Simulation summary

2H delafossite AlCuO2 | the RPA on the volume (on r2SCAN's orbitals) | V_0 (RPA): 10.11 Å^3/atom [experiment: volume 9.99 Å³/atom (diffraction)]
Sc4Mn4Si7 (space group I4/mmm) | r2SCAN meta-GGA | net magnetization: 0.00 μB per atom
NiTi2Si2 (space group #12) | r2SCAN meta-GGA | G-modulus: 79 GPa | E-modulus: 206 GPa
ZrGeO3 (space group R-3) | HSE06+D3 | calculated minimum vertical gap between the valence and conduction bands: 3.69 eV | mass per unit volume: 4.66 g/cc | energy relative to the most stable decomposition products: 309 meV per atom
SbSiSe3 (space group #148) | r2SCAN+rVV10 | mean atomic volume: 26.4 Å^3/atom
Mn9Cu6O20 (space group #8) | r2SCAN+U+rVV10 | mean atomic volume: 10.4 Å^3/atom
MgLiAs (space group #129) | HSE06 hybrid DFT | calculated bandgap: 1.87 eV
orthorhombic MgSiN2 (space group #33) | a learned potential, quasi-harmonic to first order, on a structure that the potential relaxed and DFT didn't | α_L (directional avg., 300 K, ML potential): 3.6 10⁻⁶/K | mean linear thermal expansion coefficient from 300 to 1000 K predicted by a machine-learning potential: 5.4 10⁻⁶/K | Grüneisen γ (300 K, ML potential): 0.83 | constant-volume temperature derivative of pressure at 300 K from a machine-learned force field: 1.97 MPa/K | linear thermal expansion coefficient along the a axis at 300 K from a machine-learning potential: 2.4 10⁻⁶/K | linear thermal expansion coefficient along the b axis at 300 K from a machine-learned potential: 5.3 10⁻⁶/K [experiment: linear thermal expansion coefficient 3.82 10⁻⁶/K (polycrystal, 300 K)]
NiNdC2 (space group #38) | r2SCAN meta-GGA | enthalpy of formation: -0.36 eV per atom
SnPb4Se5 (space group #166) | r2SCAN+rVV10 | mass per unit volume: 7.82 g/cc | energy relative to the most stable decomposition products: 10 meV per atom | E_coh per atom: 3.56 eV per atom
Cr3CoMg2S8 (space group #166), (02-21) slab | r2SCAN meta-GGA | surface energy: 0.81 J m⁻²
MnFeSiO4 (space group Pnma) | r2SCAN+U | largest atomic magnetic moment: 4.22 Bohr magnetons | magnetisation μ_0M: 0.00 T | energy advantage of parallel spin alignment over the best alternative arrangement: -18 meV per magnetic atom
Zn4Se3S (space group R3m) | HSE06 hybrid DFT | calculated minimum vertical gap between the valence and conduction bands: 2.48 eV | calculated band gap with SOC: 2.34 eV
Mo2Y5O12 (space group #5) | r2SCAN+U | largest atomic magnetic moment: 0.71 Bohr magnetons | magnetisation μ_0M: 0.05 T | energy advantage of parallel spin alignment over the best alternative arrangement: 116 meV per magnetic atom
CuY2S (space group #63) | r2SCAN meta-GGA | net magnetization: 0.00 μB per atom
L21 InAu2Sc | r2SCAN meta-GGA | net magnetization: 0.00 μB per atom
RhMn2 (space group #63) | r2SCAN meta-GGA | mean atomic volume: 14.0 Å^3/atom
Sr6N3HBr2 (space group #164) | r2SCAN meta-GGA | enthalpy of formation: -1.26 eV per atom
BiNiZr (space group #216) | r2SCAN meta-GGA | net magnetization: 0.00 μB per atom
Sr2FeN2 (space group P-1) | r2SCAN meta-GGA | calculated minimum vertical gap between the valence and conduction bands: 0.48 eV
AlMn8 (space group #69), double counting: fixed, bands: r2scan, kelvin: 600 | r2SCAN+DMFT at 600 K with a fixed double counting, paramagnetic | E_g (DMFT, paramagnetic): 0.0 eV | DMFT long-time local moment along one axis in the paramagnetic state, maximum over sites: 3.02 Bohr magnetons | largest equal-time local moment along one axis in DMFT: 3.34 Bohr magnetons
In3AgAs2Se2 (space group #115) | r2SCAN+rVV10 | enthalpy of formation: -0.42 eV per atom
RhPdO2 (space group #166), (11-20) slab | r2SCAN meta-GGA | work function φ: 4.59 eV
scheelite-type WBaO4 | G0W0 with the Bethe-Salpeter equation (from r2SCAN) | calculated optical energy gap from BSE on top of G0W0: 5.23 eV | lowest zero-momentum exciton energy E_X (G0W0/BSE): 5.29 eV | calculated electron–hole binding energy counted in the optical gap E_opt: 2.11 eV